2H-SnS2, atomically thin sheet, 2 layers by LDA → computed smallest direct gap 1.641 eV; vs measured: bulk SnS2 (CdI2 type (C6), P-3m1): smallest direct gap 2.88 eV (direct transition, optical absorption)
ordered W0.5Mo0.5S2 (#59) by PBE+D3(BJ) → computed smallest direct gap 1.440 eV; vs measured: W0.5Mo0.5S2 (alloy, P63/mmc): smallest direct gap 1.92 eV (80 K, reflectance)
As6 Ga5 In1(010) (#8), 6.1 Å film by PBE0@PBE → computed smallest direct gap 1.851 eV
cubic AlN (#216) by PBE0@PBE → computed smallest direct gap 5.973 eV; vs measured: AlN (F-43m): smallest direct gap 5.93 eV (film, spectroscopic ellipsometry)
Ge1 Mg1 N2(11-20) (#156), 8.0 Å film by PBEsol+D3 → computed smallest direct gap 0.732 eV; vs measured: Ge1 Mg1 N2 (Pna21): band gap 4.28 eV (film, optical transmittance)
ordered Cd0.5Zn0.5S0.5Se0.5(11-20) (#160), 6.0 Å film by PBE+D3(BJ) → computed smallest direct gap 1.928 eV; vs measured: Cd0.5Zn0.5S0.5Se0.5 (wurtzite, P63mc): band gap 2.43 eV (film, 300 K, optical transmission)
HfZrO4 (I41/a), (110) surface, 7.1 Å film by HSE06@PBE → computed smallest direct gap 5.650 eV
akimotoite (MgSiO3) (#148), (0001) facet, 9.1 Å film by PBE0@PBE → computed smallest direct gap 6.402 eV; vs measured: bulk MgSiO3 (enstatite, Pbca): band gap 8.8 eV (300 K, normal-incidence specular reflectance)
ordered Ga0.5Al0.5Sb(11-20) (#156), 11.0 Å film by BLYP+D3 → computed smallest direct gap 0.886 eV
Al1 As3 Ga1 In1(11-20) (#156), 4.2 Å film by HSE → computed smallest direct gap 2.510 eV
Ba1 F1 Li1 Te1(100) (#129), 8.9 Å film by PBE0@PBE → computed smallest direct gap 3.382 eV
Mg1 Pb1 S1 Se1(11-20) (#160), 6.1 Å film by HSE06@PBE → computed smallest direct gap 1.446 eV
InGaPAs (R3m), (11-20) surface, 6.1 Å film by HSE → computed smallest direct gap 1.138 eV
Hf1 S6 Zr2(11-20) (#164), 7.0 Å film by HSE → computed smallest direct gap 1.994 eV
La1 O6 Y3(11-20) (#156), 7.4 Å film by r²SCAN → computed smallest direct gap 3.353 eV
In1 Se2 Tl1(101) (#140), 7.6 Å film by HSE → computed smallest direct gap 2.091 eV; vs measured: In1 Se2 Tl1 (TlSe type, I4/mcm): smallest direct gap 1.36 eV (single crystal, forbidden direct transition, extrapolated to zero pressure, optical absorption)